Compound, Space group, System, measured, Method, Remark, Result
orthorhombic GeS, Pnma, "two-dimensional crystal, N = 2 layers", "GeS (orthorhombic (GeS-type, Pnma)): ionisation energy 5.7 eV (photoemission)", optB86b-vdW, -, ionization potential 5.15 eV
Fe, Fm-3m, -, -, DFT-PBE, doubtful, density of states within about 0.2 eV of the Fermi energy 1.735 states/eV per atom; ⟨v_F⟩ 3.538 10⁵ m/s
MnCoAlIn, Imma, -, -, DFT-PBE, -, magnetic moment per atom 0.63 μB per atom
B2 HgCa, -, "point defect Ga_Hg, on 1 of 16 sublattice sites", -, DFT-PBEsol, -, density of states within about 0.4 eV of the Fermi energy 0.593 states/eV per atom
chalcopyrite GaCuSe2(110) slab, -, 5.9 Å thick, GaCuSe2 (I-42d): electron affinity 4 eV, DFT (LDA), -, E_vac − E_CBM 4.98 eV
HfZrTi4V2Si8, Cmmm, -, -, DFT-PBEsol, -, cell volume per atom 14.5 Å³ per atom
PtNiAl3, P3m1, "(11-20) surface, 4.1 Å film", -, WC, doubtful, density of states within about 0.2 eV of the Fermi energy 0.529 states/eV per atom
Sn2Sb2SeTe4, Cm, -, -, DFT-PBEsol, -, shortest interatomic distance d_min 2.739 angstrom
Al6TiPt2, C2/m, "point defect Cd_Al (4-fold site), on 1 of 24 sublattice sites", -, PET-MAD-S 1.6 (machine-learned potential), -, substitutional energy 1.57 eV
PdTe2, Pa-3, "neutral point defect V_Pd, 24-atom supercell, Te-rich conditions", -, DFT (r2SCAN), doubtful: it includes the strain energy of another functional's geometry, energy of formation 0.03 eV
SnTaSi8C10, Pm, -, -, DFT-PBE, -, density 4.684 g cm⁻³; ⟨d_NN⟩ 1.919 angstrom; a-axis length 5.443 angstrom; lattice parameter b 3.160 angstrom; c lattice constant 13.41 angstrom; lattice angle β of the conventional cell 98.09 deg
phenacite-type Ge3N4(0001) slab, -, 4.7 Å thick, -, DFT-PBE, -, E_vac − E_CBM 5.70 eV
Ta2LiNaO6, R3, -, -, DFT-PBEsol, -, static dielectric constant 48.6
Zn5S3SeTe(100) slab, Imm2, 7.9 Å thick, -, PET-OMat-S (machine-learned potential), -, γ_surf 0.30 J/m²
VZrHfN3(11-20) slab, P3m1, 6.3 Å thick, -, DFT (r2SCAN), doubtful: it includes the strain energy of another functional's geometry, γ_surf 2.59 J/m²
Rb2Cs2Cl3Br, Pmm2, "neutral point defect V_Cs (site 2 of 2), biaxial ε_∥ = +0.8% on (100) ≡ {110}_tet, 32 atoms/cell, μ_i from the pure elements", -, DFT (LDA), doubtful: it includes the strain energy of another functional's geometry, energy of formation 4.93 eV